Mg2Pb2S2TeSe (Pm) by HSE06 hybrid DFT -> cell volume per atom 32 Å³/atom
AlB5N3As3 (Amm2) by rev-vdW-DF2 -> E_form 0.1 eV atom⁻¹
Sc3InS6 (Cmc21) by GGA-PBEsol -> E_form -1.5 eV atom⁻¹
Ag2TlNbO4 (I-42m) by HSE06 hybrid DFT -> theoretical density 6.891 g/cm³, mean nearest-neighbour (NN) spacing 2.098 Å, a-axis lattice constant 5.859 Å, c-axis length 8.100 Å, mean distance between the silver site and the 4 closest atoms 2.352 Å
TiSiGe (Amm2), (010) in-plane biaxial strain of +0.75% by HSE06 hybrid DFT -> calculated energy band gap 0.0 eV
ZnGeO3 (R-3c) by r2SCAN meta-GGA -> hole eff. mass (directional harmonic avg.) 2.336 m₀
Li5HF4 (R-3m), (0001) in-plane biaxial strain of +1.5% by r2SCAN meta-GGA -> hole eff. mass (directional harmonic avg.) 1.649 m₀, ΔE vs. the undeformed cell 1.320 meV/atom, average in-plane stress (σ_xx + σ_yy)/2 (tensile > 0) 2.527 GPa
NbCo6Ag5 (Cmmm) by WC -> calculated energy band gap 0.0 eV
VPd2Cu (Fmmm) by GGA-PBEsol (remark: doubtful: it relaxed to a cell whose proportions differ from the given one's by over 8%) -> calculated energy band gap 0.0 eV
InN, shear strain of +3% between the [11-20] and [1-100] directions by MACE-MPA-0 (machine-learned potential) -> ΔE vs. the undeformed cell 2.305 meV/atom, shearing stress 1.521 GPa
HfPd2Te3Se3 (P3m1) by BEEF-vdW -> DOS near E_F (about ±0.2 eV) 0.383 states/eV per atom
ScLiO2 (P63/mmc) by r2SCAN meta-GGA -> calculated minimum vertical band gap 4.300 eV
GeSi12C (R3m) by MACE-MPA-0 (machine-learned potential) -> C44 40.76 GPa, ν (Hill average) 0.279, Vickers hardness (empirical model) 6.868 GPa, longitudinal wave velocity of the polycrystalline aggregate 7.563 km s⁻¹, transverse sound velocity v_t of the polycrystalline aggregate 4.188 km s⁻¹, Debye characteristic temperature from elastic data 518.0 K
Sr2MgO2I2 (C2/m), (001) in-plane biaxial strain of +1% by r2SCAN meta-GGA -> ΔE vs. the undeformed cell 1.325 meV/atom, average in-plane stress (σ_xx + σ_yy)/2 (tensile > 0) 0.882 GPa
Sb2Se3, 2D sheet by r2SCAN meta-GGA -> ionization energy 5.3 eV
UBi2O6 (P-3m1), (0001)-plane biaxial strain: +3%, cell clamped out of plane by r2SCAN meta-GGA -> effective mass of electrons 3.84 m₀
Pb3Nb2O8 (R-3m) by MS2 -> effective mass of electrons 1.57 m₀
C16F8I2 (P21/c) by PBEsol+D3 -> calculated energy band gap 2.2 eV
Ta2WCo5Ni4 (Pmm2) by GGA-PBEsol -> theoretical density 12.85 g/cm³, mean nearest-neighbour (NN) spacing 2.488 Å, a-axis lattice constant 3.556 Å, length of lattice vector b 3.656 Å, c-axis length 10.68 Å, mean distance between the tantalum site and the 12 closest atoms 2.554 Å
TaPd7 (Fm-3m) by r2SCAN meta-GGA -> E_form -0.3 eV atom⁻¹
Nb2Pd (P4/nmm) by r2SCAN meta-GGA -> DOS near E_F (about ±0.2 eV) 0.805 states/eV per atom
Hf3GeN2 (P63/mmc) by r2SCAN meta-GGA -> cell volume per atom 14 Å³/atom
ZrSiS (P4/nmm), -2% biaxial strain in the (110) plane by r2SCAN meta-GGA (remark: without LO-TO splitting) -> ω_max(Γ) 390 cm-1 [experiment: unstrained ZrSiS (tetragonal PbFCl-type, P4/nmm): highest zone-centre phonon = 347 cm⁻¹ (single crystal, 300 K, Raman spectroscopy)]
La3Ru2Ge3 (C2/m), (010) in-plane biaxial strain of +1% by r2SCAN meta-GGA -> a-axis lattice constant 16.47 Å, length of lattice vector b 4.482 Å, c-axis length 5.307 Å, theoretical density 7.230 g/cm³, mean nearest-neighbour (NN) spacing 2.726 Å, shortest bond length from Ge to its first coordination sphere 2.411 Å